Sc2PdS (space group Cmcm)
functional: r²SCAN
ħω_p: 3.89 eV
root-mean-square Fermi velocity: 4.74 ×10⁵ m/s
product of electrical resistivity ρ and carrier mean free path λ: 16.9 ×10⁻¹⁶ Ω m²
ħω_p,min: 1.82 eV
maximum plasma frequency: 4.61 eV
ρλ product along the best axis: 12.3 ×10⁻¹⁶ Ω m²

BaZn2Sn2 (space group P4/nmm)
functional: r²SCAN
atomic volume: 25.6 Å³/atom
expt.: volume = 24.92 Å³/atom (diffraction)

Ni6InSb (space group Pmm2)
functional: r²SCAN
⟨q_Bader⟩(Ni): -0.14 e
⟨q_Bader⟩(In): 0.53 e
⟨q_Bader⟩(Sb): 0.30 e

Sr3In2Al2 (space group C2/m)
functional: r²SCAN
nearest-neighbour Al–Al distance: 2.60 Å
first-neighbor distance r(In–Al): 2.80 Å
first-neighbor distance r(Sr–Al): 3.41 Å

Tl3NpBr6 (space group P21/c)
functional: r2SCAN+U
⟨q_Bader⟩(Tl): 0.72 e
⟨q_Bader⟩(Np): 1.99 e
⟨q_Bader⟩(Br): -0.69 e

Rh2(SO4)3 (space group R-3)
functional: r²SCAN
Vzz(S): 1.38 ×10²¹ V/m²
electric field gradient asymmetry η at the sulfur nucleus: 0.15
S NQCC (absolute value): 2.32 MHz
maximum sulfur nuclear quadrupole resonance (NQR) frequency: 1.16 MHz

V2PtC (space group P63/mmc)
functional: r²SCAN
formation enthalpy: -0.64 eV per atom

Al8BC5 (space group R-3m)
functional: r²SCAN
reflectivity (450 nm): 21 %
reflectivity (550 nm): 15 %
reflectivity (633 nm): 12 %
reflectivity (650 nm): 12 %

ScZrIn (space group P63/mmc)
functional: r²SCAN
Vzz(Sc): 1.99 ×10²¹ V/m²
electric field gradient asymmetry η at the scandium nucleus: 0.00
Sc NQCC (absolute value): 10.6 MHz
maximum scandium nuclear quadrupole resonance (NQR) frequency: 2.27 MHz
Vzz(Zr): -2.96 ×10²¹ V/m²
electric field gradient asymmetry η at the zirconium nucleus: 0.38

RbYSnTe3 (space group P21/m), Mössbauer hyperfine parameters of 119Sn
functional: r2SCAN+rVV10
chemical isomer shift of tin relative to SnO2 or CaSnO3: 2.83 mm/s
Sn quadrupole splitting: 0.74 mm/s
Vzz(Sn): -8.66 ×10²¹ V/m²
electric field gradient asymmetry η at the tin nucleus: 0.42

Ru3AlGe2 (space group P4/mmm)
functional: r²SCAN
compression modulus: 232 GPa

Sr3Mg2Au3Sn (space group Amm2)
functional: r²SCAN
⟨q_Bader⟩(Sr): 1.35 e
⟨q_Bader⟩(Mg): 1.32 e
⟨q_Bader⟩(Au): -1.97 e
⟨q_Bader⟩(Sn): -0.78 e